Calculated properties

chalcostibite CuS2Sb [Pnma, #62]
functional: r2SCAN+rVV10
calculated least direct gap: 1.04 eV
experiment: smallest direct gap 1.45 eV (powder, diffuse reflectance)

O9V3Zr [C2/c, #15]
functional: HSE06 hybrid DFT
calculated least direct gap: 1.31 eV

Li2O4Se [P21/c, #14]
functional: HSE06 hybrid DFT
calculated least direct gap: 4.13 eV

BeHg3Se4 [P-43m, #215]
functional: HSE06 hybrid DFT
calculated least direct gap: 0.85 eV

Cl6Li3V [C2, #5]
functional: HSE06 hybrid DFT
calculated least direct gap: 2.99 eV

Ga2O6Sr3 [I4/mmm, #139]
functional: HSE06 hybrid DFT
calculated least direct gap: 3.55 eV

BeLi2S4Si [I-4, #82]
functional: r2SCAN meta-GGA
calculated least direct gap: 3.66 eV

La2GaAlO6 [R-3]
functional: HSE06 hybrid DFT
calculated least direct gap: 5.86 eV
calculated band gap with spin-orbit coupling: 5.78 eV

Cu2HgSiS4 [Pmn21]
functional: HSE06 hybrid DFT
calculated least direct gap: 1.68 eV

GdI6K3 [P21/c, #14]
functional: HSE06 hybrid DFT
calculated least direct gap: 4.21 eV
calculated band gap with spin-orbit coupling: 3.78 eV

Ca5O6Zn [C2/m, #12]
functional: r2SCAN meta-GGA
calculated least direct gap: 4.18 eV

CaO3Te [R-3, #148]
functional: HSE06 hybrid DFT
calculated least direct gap: 4.67 eV
calculated band gap with spin-orbit coupling: 4.64 eV

BaDyO6SbSr [F-43m, #216]
functional: HSE06 hybrid DFT
remark: 4f levels left out
calculated least direct gap: 5.52 eV

ilmenite-type MgO3Sn
functional: r2SCANh
calculated least direct gap: 4.69 eV
density: 5.67 g/cm³
energy above competing phases: 11 meV/atom

ordered ZnTe0.5Se0.5 [P-4m2, #115]
functional: HSEsol
calculated least direct gap: 1.88 eV
calculated band gap with spin-orbit coupling: 1.62 eV
density: 5.59 g/cm³
energy above competing phases: 25 meV/atom
experiment: ZnTe0.5Se0.5 (alloy, F-43m): band gap 2.12 eV

Rb3Nb(O2)4 [I-42m]
functional: r2SCANh
calculated least direct gap: 4.46 eV
density: 3.96 g/cm³
energy above competing phases: 90 meV/atom

kyawthuite (BiO4Sb)
functional: HSE06+D3
calculated least direct gap: 4.77 eV
density: 8.64 g/cm³
energy above competing phases: -83 meV/atom

O5STi [Pna21, #33]
functional: HSE06 hybrid DFT
calculated least direct gap: 4.21 eV

ordered CuIn0.5Al0.5Se1.5S0.5 [P1, #1]
functional: HSE06 hybrid DFT
calculated least direct gap: 1.59 eV

SrRuO4 [I41/a]
functional: HSE06 hybrid DFT
calculated least direct gap: 2.23 eV

CdSb-type AsZn
functional: HSE06 hybrid DFT
calculated least direct gap: 1.39 eV
calculated band gap with spin-orbit coupling: 0.90 eV
experiment: band gap 0.9 eV (diffuse reflectance)

AlNd3S6 [Cmc21, #36]
functional: HSE06+D3
remark: 4f levels left out
calculated least direct gap: 2.91 eV

AcAs [Fm-3m]
functional: HSE06 hybrid DFT
calculated least direct gap: 0.73 eV

NdScO3 [Pnma]
functional: r2SCAN meta-GGA
remark: 4f levels left out
calculated least direct gap: 4.92 eV
experiment: NdScO3 (Pnma): band gap 5.52 eV (film, ellipsometry)

Ca2O8Ti3 [C2/m, #12]
functional: r2SCANh
calculated least direct gap: 4.35 eV
density: 3.68 g/cm³
energy above competing phases: 8 meV/atom

O11U2V2 [P21/c, #14]
functional: HSE06 hybrid DFT
calculated least direct gap: 4.27 eV

LaO9P3 [C2221, #20]
functional: HSE06 hybrid DFT
calculated least direct gap: 7.56 eV

O5PaTa [C2/c, #15]
functional: r2SCAN+rVV10
calculated least direct gap: 3.21 eV

MoO6Pb3 [C2/c, #15]
functional: HSE06 hybrid DFT
calculated least direct gap: 3.15 eV

GeSc2Te4 [C2/m, #12]
functional: HSE06 hybrid DFT
calculated least direct gap: 1.27 eV
density: 5.34 g/cm³
energy above competing phases: 45 meV/atom

InSbTe3 [R3m, #160]
functional: HSE06 hybrid DFT
calculated least direct gap: 1.14 eV

half-Heusler PtSnTi
functional: HSE06 hybrid DFT
calculated least direct gap: 2.20 eV